formula  space group  case  theory  remark  result  experimental value
amorphous SiO2 surface with an OH density of 4.1 nm⁻²  -  reaction [C4H10O3P]* + Mo(cht)(CO)3 → [C4H10O3P]Mo(cht)(CO)2* + CO (Mo(cht)(CO)3 = tricarbonyl(cycloheptatriene)molybdenum) at a full inhibitor layer of butylphosphonic acid (bound by BuPO3H2 + OH* → PC4H10O3* + H2O; 3.4 per nm²), less one molecule per cell,, 1.45 nm² cell  optB88-vdW//r²SCAN+rVV10  not checked against measurements; one patch of a glass that a learned potential made; the slab has a lower form  reaction energy from the separated reactants to the adsorbed products 0.05 eV  -
conversion of surface-bound N2H4 to surface-bound NH2NH and one H adatom on Ru(0001) with acac preadsorbed at an areal density of 1.9 nm⁻²  -  1.59 nm² cell, acac: acetylacetonate  rev-vdW-DF2  this method missed its lab check on clean surfaces' barriers; the barrier may be far too high, as the path may not begin at the reactant's lowest pose  activation energy from the adsorbed reactant 1.44 eV; reverse activation energy relative to the separately adsorbed products 1.41 eV  -
isolated neutral Cd–Ba atom pair  -  lowest electronic state found, spin-unrestricted  scalar-relativistic r²SCAN  -  net number of unpaired electrons at 0.9 Å 2; net number of unpaired electrons at 1 Å 2; net number of unpaired electrons at 1.1 Å 2; net number of unpaired electrons at 1.2 Å 2; net number of unpaired electrons at 1.3 Å 2; net number of unpaired electrons at 1.4 Å 2  -
RuAl  Pm-3m  -  r2SCAN meta-GGA  -  unit-cell parameter a 2.981 Å  a = 2.992 Å (quoted from Fleischer et al.)
amorphous In-Ga-Zn oxide (In:Ga:Zn = 1:3:6)  -  O atom (bonded to 1 In and 2 Zn at 1.91 to 2.07 Å), defect-free, quenched sample 4  r²SCAN with semicore states  such values missed their lab check; a learned potential made the glass  C_Q (e²qQ/h) of ¹⁷O 4.71 MHz  -
fivefold site on the (01-12) surface of GaF3  -  reaction Ga* + 3 F* + 3 SiCl4(g) → Ga vacancy + GaCl3(g) + 3 SiFCl3(g) at a top Ga atom (originally bonded to 5 F), 2.01 nm² cell  ωB97M-V//r²SCAN+rVV10  r2SCAN+rVV10 missed its lab check on which materials etch  overall reaction energy, normalised to the number of atoms removed 1.80 eV  -
wurtzite ZnO  P63mc  interstitial Ta, with the pure elements as reservoirs  rev-vdW-DF2 with HSE06 band edges  a lower state may be missing; an unsure finite-size correction; not checked against measurements  ΔHf (EF = E_VBM + Eg/2) -1.07 eV; favoured charge state with the Fermi energy at the middle of the band gap 5 e  -
beta-Si3N4  P63/m  Pt on Si's site  r²SCAN with HSE06 band edges  spin-orbit coupling matters here, and is left out; less sure for a partly filled d or f shell; a charge may not be stable; the carriers may be the host's own; the host's gap may be too narrow  (+2/+1) defect level above the top of the valence band 0.21 eV; (+2/+1) defect level below the bottom of the conduction band 5.55 eV  -
OsSi  No. 221  silicon self-interstitial (Si_{i})  RPBE  the same calculation in r2SCAN missed its lab check on diffusion in compounds  diffusion energy barrier 0.03 eV; Ea of diffusion including the defect formation energy, stoichiometric compound at 300 °C 6.11 eV  -
gas-phase dissociative ionization e⁻ + HfCpCl2 → HfCl2 + Cp⁺ + 2 e⁻  -  -  B2GP-PLYP-D3(BJ)//ωB97X-D3(BJ)  not checked against measurements; spin-contaminated  thermochemical onset at 0 K 12.99 eV  -
gaseous [SbI3]2  -  -  PBE0-D3(BJ)  -  shortest Sb-I bond in the coordination sphere of the central atom 2.724 Å; longest antimony-iodine distance from centre to ligand 2.756 Å; q_IAO of the central Sb 0.59 e; net atomic charge of the central antimony atom by Bader partitioning 1.02 e; internuclear distance between the central atoms 4.258 Å  -
OH-terminated a-WO3 (4.1 OH/nm²) as a model for tungsten native oxide  -  reaction SiMe3(NMe2) → SiC5H15N(H)* (in which the surface's O-H bond parts, with what it took from the surface in brackets; SiMe3(NMe2) = (dimethylamino)trimethylsilane), 1.46 nm² cell, gas at 10 Pa  transition-state theory on rev-vdW-DF2//r²SCAN+rVV10  this method missed its lab check on sticking probabilities; no saddle was found; one patch of a glass that a learned potential made; the product can fall back, so it assumes a further step that takes 1 s  log10 of the net turnover frequency in s⁻¹ at 150 °C, neglecting competing reactions 2.4; log10 of the net turnover frequency in s⁻¹ at 250 °C, neglecting competing reactions -0.8; log10 of the net turnover frequency in s⁻¹ at 350 °C, neglecting competing reactions -2.9; log10 of the net turnover frequency in s⁻¹ at 450 °C, neglecting competing reactions -4.5  -
H-loss channel forming SeBr⁻ in DEA to gaseous SeHBr  -  -  r²SCAN-D4//ωB97X-D3(BJ)  not checked against measurements  thermochemical onset at 0 K 0.56 eV  -
Ga-doped layered hexagonal Al0.75Sc0.25N (8.33% of cation sites, layers held flat)  -  clamped to the wurtzite phase's (0001) plane at +2% biaxial strain, one quasi-random Al32Sc12Ga4N48 cell  DFT-LDA  not checked against measurements  ΔE relative to the wurtzite film 140.7 meV per formula unit  -
parallel bilayer of PtS2 on HfS2 in AbC CaB stacking  -  sites lettered from the bottom, anions in capitals, strained to a common lattice  optB86b-vdW  not checked against measurements; sensitive to the choice of valence shells  total energy referenced to the AbC AbC stacking order 92.16 meV per unit cell; interlayer spacing d (between the facing atomic planes) 3.542 Å  -
amorphous In-Zn-O with In:Zn = 1:3  -  H atom (neighbours Zn at 1.74 Å (which has 5 O), Zn at 1.84 Å (4 O); nearest O at 2.30 and 2.35 Å) with the most spin in its sphere at interstitial H (charge 0; as H on metal; nearest metals Zn at 1.7 Å, Zn at 1.8 Å, Zn at 2.8 Å, Zn at 2.9 Å and In at 2.9 Å)  HSE06 on r²SCAN geometries  a learned potential made the glass; the structure isn't a minimum in HSE06; this form is never the stable one in HSE06  s-projected atomic spin population (PAW sphere) 0.229 electrons  -
gaseous HfCl2(OEt)  -  name: dichloro(ethoxo)hafnium  r²SCAN-D4//ωB97X-D3(BJ)  not checked against measurements  vertical ionization potential 7.39 eV; first adiabatic ionization energy 7.04 eV; vertical electron affinity (VEA) 0.72 eV; AEA 0.74 eV; first VDE of the corresponding monoanion 0.85 eV  -
amorphous InGaZnO4  -  Ga atom (bonded to 5 O at 1.91 to 2.01 Å), defect-free, quenched sample 6  HSE06 on r²SCAN geometries  such values missed their lab check; a learned potential made the glass  C_Q(⁷¹Ga) 23.1 MHz  -
monoclinic ZrO2  No. 14  ruthenium on the zirconium site (RuZr), net spin 0 μB at charge -2 and 1 μB at charge -3  HSE06 hybrid DFT  a lower electronic state was found; one charge is never the lowest (negative U); one vibration describes it poorly; the host also self-traps holes; from an extrapolated curve; such barriers missed their lab check, and real ones can be far lower  activation barrier for capture of a hole at charge -3, Marcus model 0.82 eV  -
Ru2Zr  No. 194  r2SCAN structure  PBEsol + Boltzmann transport with a constant mean free path  the same calculation in r2SCAN missed its lab check; the mean Hall coefficient's sign depends on the scattering that is assumed  ordinary Hall coefficient R0 at 295 K in a weak field parallel to a (negative for electron-like carriers) 1.45 ×10⁻¹⁰ m³/C; low-field ordinary Hall coefficient RH at 295 K for B ∥ c -1.26 ×10⁻¹⁰ m³/C; direction-averaged ordinary low-field Hall coefficient RH at 295 K (negative for electrons) 0.548 ×10⁻¹⁰ m³/C  -
gaseous In(acac)3⁺  -  doublet, cation of: tris(acetylacetonato)indium  ωB97X-D3(BJ)  -  shortest In–O bond length (central atom to ligand) 2.069 Å; max. central atom-ligand distance d(In-O) 2.279 Å; minimum O-In-O angle 78 deg; widest angle at indium between two In–O bonds 167 deg  -
near-interface oxygen vacancy in a-HfO2/a-InGa3Zn2O8  -  2.5 Å into the amorphous InGa3Zn2O8 from interface 1, total charge 0, reaction: the O vacancy + H2 → 2 H on its cations  r²SCAN+rVV10 + transition-state theory with a kT/h prefactor  one path at one site in one model; not checked against measurements  log10(kf/s⁻¹) with zero-point energy correction at 125 °C -4.8; log10(kf/s⁻¹) with zero-point energy correction at 400 °C 2.7; log10 k_−1 (k_−1 in s⁻¹, reverse step, ZPE-corrected) at 125 °C -4.0; log10 k_−1 (k_−1 in s⁻¹, reverse step, ZPE-corrected) at 400 °C 3.1  -
transition state for F penetration into the Cu(111) surface  -  2.0 F atoms/nm², between its most stable site up to 2.15 Å deep and that 2.15 to 4.3 Å deep  rev-vdW-DF2  the saddle leads to a state with a displaced host atom  frozen-host vibration frequency of the fluorine atom for the softer of its two modes transverse to the path 268 cm^-1; higher frequency of the two F modes orthogonal to the reaction coordinate in a rigid host 302 cm^-1  -
V2N  P-31m  interstitial Co  optB86b-vdW on r²SCAN geometries  not checked against measurements  solution energy of Co relative to bulk Co 3.17 eV  -